DFT results

ScGe2SbS5, sheet; SCAN (remark: doubtful); ionization energy 6.64 eV
AlGa$_2$N$_3$ (space group Cm, #8), ε$_{biax}$ = +4.5% in the (100) plane; HSE06@PBE; calculated smallest direct gap 3.087 eV; vs measured: AlGa2N3 (alloy, P63mc): band gap = 4.09 eV (film, photoluminescence peak)
MnN (space group I$\bar{4}$m2, #119), ε$_{biax}$ = +0.75% in the (001) plane; PBE; strain normal to the (001) plane -1.021 %
InGe$_2$TaTe$_8$ (space group Cm, #8); optB88-vdW; density of states within about 0.4 eV of the Fermi level 0.337 states/eV per atom